Computed values

* BaBrI (F-43m), at 4 GPa: PBEsol shear modulus (Hill average) 7.43 GPa, Young's modulus (Hill average) 21.04 GPa, elastic constant C11 63.84 GPa, elastic constant C12 30.75 GPa, elastic constant C44 4.05 GPa
* cubic BaSnO3 (Pm-3m): LAK shear modulus (Hill average) 101.7 GPa, Young's modulus (Hill average) 251.4 GPa, elastic constant C11 283.4 GPa, elastic constant C12 96.00 GPa, elastic constant C44 107.4 GPa [observed: shear modulus 99.9 GPa (cubic, ceramic, 298 K, about 95% dense), Young's modulus 244 GPa (powder, ultrasonic pulse-echo)]
* ordered HgS0.25Te0.75 (P-4m2): PBE (remark: doubtful) shear modulus (Hill average) 11.63 GPa, Young's modulus (Hill average) 31.59 GPa, elastic constant C11 57.25 GPa, elastic constant C12 22.96 GPa, elastic constant C13 31.84 GPa, elastic constant C33 46.30 GPa
* Cd3HgZn2Se6 (Cm): Stillinger-Weber (force field) shear modulus (Hill average) 28.61 GPa, Young's modulus (Hill average) 73.69 GPa, Poisson's ratio (Hill average) 0.288, longitudinal speed of sound in a polycrystal 3.976 km/s, transverse speed of sound in a polycrystal 2.170 km/s, elastic Debye temperature 243.2 K
* ordered W0.5Mo0.5Co3 (P-6m2): PET-OMat-S (machine-learned potential) shear modulus (Hill average) 132.0 GPa, Young's modulus (Hill average) 335.0 GPa, elastic constant C11 433.2 GPa, elastic constant C12 166.0 GPa, elastic constant C13 129.5 GPa, elastic constant C33 460.3 GPa
* ordered In0.5Al0.5P0.5As0.5 (Pmm2), on the lattice of InGaPAs: PET-OMat-S (machine-learned potential) shear modulus (Hill average) 34.27 GPa, Young's modulus (Hill average) 86.43 GPa, Poisson's ratio (Hill average) 0.261, longitudinal speed of sound in a polycrystal 5.082 km/s, transverse speed of sound in a polycrystal 2.890 km/s, elastic Debye temperature 326.9 K
* In3Ga3PAs5 (Pmm2): PET-OMat-S (machine-learned potential) shear modulus (Hill average) 30.28 GPa, Young's modulus (Hill average) 76.42 GPa, Poisson's ratio (Hill average) 0.262, Vickers hardness (empirical estimate) 4.572 GPa, longitudinal speed of sound in a polycrystal 4.299 km/s, transverse speed of sound in a polycrystal 2.441 km/s
* W4Mo3 (Fmm2): PET-MAD-S 1.6 (machine-learned potential) shear modulus (Hill average) 113.8 GPa, Young's modulus (Hill average) 289.2 GPa, Poisson's ratio (Hill average) 0.270, longitudinal speed of sound in a polycrystal 4.865 km/s, transverse speed of sound in a polycrystal 2.730 km/s, elastic Debye temperature 359.8 K
* YScInN3 (P3m1): r2SCAN+rVV10 shear modulus (Hill average) 113.2 GPa, Young's modulus (Hill average) 283.4 GPa, elastic constant C11 367.0 GPa, elastic constant C12 113.6 GPa, elastic constant C13 97.22 GPa
* Sr2ScTaO6 (Amm2): SevenNet-l3i5 (machine-learned potential) shear modulus (Hill average) 67.15 GPa, Young's modulus (Hill average) 172.1 GPa, Poisson's ratio (Hill average) 0.281, longitudinal speed of sound in a polycrystal 6.055 km/s, transverse speed of sound in a polycrystal 3.341 km/s, elastic Debye temperature 463.0 K
* TiMoN2 (P-3m1): PET-OMat-S (machine-learned potential) shear modulus (Hill average) 182.2 GPa, Young's modulus (Hill average) 454.2 GPa, elastic constant C11 478.8 GPa, elastic constant C12 153.5 GPa, elastic constant C13 210.0 GPa, elastic constant C33 624.3 GPa
* ordered Tl2Ga0.5Al0.5Sb3 (Pm): PET-OMat-S (machine-learned potential) shear modulus (Hill average) 15.99 GPa, Young's modulus (Hill average) 41.64 GPa, Poisson's ratio (Hill average) 0.302, longitudinal speed of sound in a polycrystal 2.982 km/s, transverse speed of sound in a polycrystal 1.587 km/s, elastic Debye temperature 160.1 K
* TaNbVN3 (P-6): PET-OMat-S (machine-learned potential) shear modulus (Hill average) 140.7 GPa, Young's modulus (Hill average) 360.8 GPa, elastic constant C11 447.2 GPa, elastic constant C12 215.5 GPa, elastic constant C13 150.9 GPa, elastic constant C33 562.8 GPa
* Mn2PI (R-3m): SevenNet-0 (machine-learned potential) (remark: not the ground state; doubtful: it relaxed to a cell whose proportions differ from the given one's by over 8%) shear modulus (Hill average) 26.57 GPa, Young's modulus (Hill average) 66.47 GPa, elastic constant C11 102.9 GPa, elastic constant C12 28.05 GPa, elastic constant C13 16.22 GPa, elastic constant C33 79.23 GPa
* OsSe2 (Pnnm): r2SCAN shear modulus (Hill average) 101.9 GPa, Young's modulus (Hill average) 251.3 GPa, Poisson's ratio (Hill average) 0.232, longitudinal speed of sound in a polycrystal 5.311 km/s, transverse speed of sound in a polycrystal 3.136 km/s
* CsAg2I3 (Cmcm): SevenNet-0 (machine-learned potential) shear modulus (Hill average) 3.24 GPa, Young's modulus (Hill average) 8.62 GPa, Poisson's ratio (Hill average) 0.331, longitudinal speed of sound in a polycrystal 1.672 km/s, transverse speed of sound in a polycrystal 0.840 km/s, elastic Debye temperature 79.46 K
* ordered Ga0.75Al0.25As0.75Sb0.25 (P3m1): PBEsol shear modulus (Hill average) 33.21 GPa, Young's modulus (Hill average) 84.64 GPa, elastic constant C11 107.1 GPa, elastic constant C12 46.06 GPa, elastic constant C13 29.76 GPa, elastic constant C33 137.2 GPa
* LaYTe3 (P3m1): MACE-MPA-0 (machine-learned potential) shear modulus (Hill average) 10.19 GPa, Young's modulus (Hill average) 28.16 GPa, elastic constant C11 55.02 GPa, elastic constant C12 37.18 GPa, elastic constant C13 32.95 GPa, elastic constant C33 45.50 GPa
* AlPb2TaO6 (Pmm2): SevenNet-l3i5 (machine-learned potential) shear modulus (Hill average) 94.79 GPa, Young's modulus (Hill average) 239.9 GPa, Poisson's ratio (Hill average) 0.265, longitudinal speed of sound in a polycrystal 5.595 km/s, transverse speed of sound in a polycrystal 3.163 km/s, elastic Debye temperature 450.2 K
* Ti3CoPd2Ge3 (Amm2): MACE-MPA-0 (machine-learned potential) shear modulus (Hill average) 64.98 GPa, Young's modulus (Hill average) 170.7 GPa
* RuSe2 (Pnnm): PBEsol shear modulus (Hill average) 88.27 GPa, Young's modulus (Hill average) 221.3 GPa, Poisson's ratio (Hill average) 0.254, longitudinal speed of sound in a polycrystal 5.790 km/s, transverse speed of sound in a polycrystal 3.327 km/s
* ordered Cd0.25Zn0.75S0.25Te0.75 (Pmm2): PET-MAD-S 1.6 (machine-learned potential) shear modulus (Hill average) 22.17 GPa, Young's modulus (Hill average) 57.67 GPa, Poisson's ratio (Hill average) 0.300, longitudinal speed of sound in a polycrystal 3.771 km/s, transverse speed of sound in a polycrystal 2.014 km/s, elastic Debye temperature 222.0 K
* Ba3ZrSn2O9 (P-3m1): SevenNet-0+D3(BJ) (machine-learned potential) shear modulus (Hill average) 86.32 GPa, Young's modulus (Hill average) 216.7 GPa, elastic constant C11 261.0 GPa, elastic constant C12 89.48 GPa, elastic constant C13 92.04 GPa, elastic constant C33 258.8 GPa
* W2IrNi (Pmmm): PET-OMat-S (machine-learned potential) shear modulus (Hill average) 114.7 GPa, Young's modulus (Hill average) 303.1 GPa, Poisson's ratio (Hill average) 0.321, longitudinal speed of sound in a polycrystal 4.934 km/s, transverse speed of sound in a polycrystal 2.534 km/s, elastic Debye temperature 347.5 K